Simulation summary

Within B3LYP, BiCdO2Cl [P2_1/m] (remark: it relaxed far from the starting structure) is found to have a lattice parameter a of 6.630 Å, a lattice constant b of 4.244 Å, a c lattice constant of 7.677 Å and a ∠(a, c) of 92.00 degrees. Measurements on it find a = 7.588, b = 4.14, c = 6.059 Å (293 K, powder X-ray diffraction, on the paper's own axes).
Within HSE06, corrected for spin-orbit coupling, LaPt [Cmcm] is found to have an enthalpy of formation of -1.23 eV per atom. Experiment gives LaPt (Cmcm) a formation enthalpy of -199 kJ/mol, or -1.03 eV/atom (298 K, high temperature calorimetry).